Computed values

tetragonal Ba2SnO2Se2 (I4/mmm, no. 139) / r2SCAN (remark: without LO-TO splitting) / highest optical phonon frequency at Γ: 335 cm-1
tetragonal CuCo2F6 (P4_2/mnm, no. 136) / r2SCAN+U (remark: has imaginary modes; without LO-TO splitting) / highest optical phonon frequency at Γ: 524 cm-1
cubic Co2Pt2O7 (Fd-3m, no. 227) / r2SCAN+U (remark: without LO-TO splitting) / highest optical phonon frequency at Γ: 786 cm-1
orthorhombic SrLaInO4 (Pca2_1, no. 29) / r2SCAN (remark: without LO-TO splitting) / highest optical phonon frequency at Γ: 624 cm-1
monoclinic ordered Sn0.5Si0.5F3 (C2/c, no. 15) / r2SCAN (remark: without LO-TO splitting) / highest optical phonon frequency at Γ: 792 cm-1
rhombohedral CsEr6CI12 (R-3, no. 148) / r2SCAN+rVV10 (remark: without LO-TO splitting) / highest optical phonon frequency at Γ: 292 cm-1
trigonal ZrMo2O8 (P-3m1, no. 164) / r2SCAN+rVV10 (remark: without LO-TO splitting) / highest optical phonon frequency at Γ: 1017 cm-1
YAB (YAl3(BO3)4) (R32, no. 155) / r2SCAN (remark: without LO-TO splitting) / highest optical phonon frequency at Γ: 1351 cm-1 [lab value: highest zone-centre phonon 1353 cm⁻¹ (powder, IR absorption in KBr)]
triclinic SnP2O7 (P-1, no. 2) / r2SCAN (remark: without LO-TO splitting) / highest optical phonon frequency at Γ: 1253 cm-1
Ag2BO2F (Cmcm) / r2SCAN (remark: has imaginary modes; without LO-TO splitting) / highest optical phonon frequency at Γ: 1395 cm-1
monoclinic NaCoZr2F11 (C2/m, no. 12) / r2SCAN+U (remark: has imaginary modes; without LO-TO splitting) / highest optical phonon frequency at Γ: 629 cm-1
trigonal W3MoSe2S6 (P3m1, no. 156) / r2SCAN+rVV10 (remark: without LO-TO splitting) / highest optical phonon frequency at Γ: 467 cm-1
trigonal SrZn2F6 (P-31m, no. 162) / r2SCAN (remark: without LO-TO splitting) / highest optical phonon frequency at Γ: 450 cm-1
hexagonal CdBr2 (P6_3mc, no. 186) / r2SCAN+rVV10 (remark: without LO-TO splitting) / highest optical phonon frequency at Γ: 185 cm-1
CuBe2GaTe4 (I-42m) / r2SCAN+rVV10 (remark: without LO-TO splitting) / highest optical phonon frequency at Γ: 469 cm-1
Ba2ScAlTe5 (Cmc21) / r2SCAN+rVV10 (remark: without LO-TO splitting) / highest optical phonon frequency at Γ: 357 cm-1
rhombohedral BaSrNI (R-3m, no. 166) / r2SCAN+rVV10 (remark: without LO-TO splitting) / highest optical phonon frequency at Γ: 410 cm-1
BaGaTeO6 (P-31c) / r2SCAN (remark: without LO-TO splitting) / highest optical phonon frequency at Γ: 687 cm-1
Bi3NbO7 (C2221) / r2SCAN (remark: has imaginary modes; without LO-TO splitting) / highest optical phonon frequency at Γ: 824 cm-1
orthorhombic V6Si5 (Ibam, no. 72) / r2SCAN (remark: without LO-TO splitting) / highest optical phonon frequency at Γ: 515 cm-1
orthorhombic Ta3W (Immm, no. 71) / r2SCAN (remark: without LO-TO splitting) / highest optical phonon frequency at Γ: 183 cm-1
monoclinic UB4O8 (C2/c, no. 15) / r2SCAN+U (remark: without LO-TO splitting) / highest optical phonon frequency at Γ: 1188 cm-1
rock-salt BaS (Fm-3m, no. 225) / r2SCAN+rVV10 (remark: without LO-TO splitting) / highest optical phonon frequency at Γ: 152 cm-1 [lab value: highest zone-centre phonon 150 cm⁻¹ (infrared reflection TO mode)]
tetragonal InGeMoO6 (P4_2nm, no. 102) / r2SCAN+U (remark: without LO-TO splitting) / highest optical phonon frequency at Γ: 817 cm-1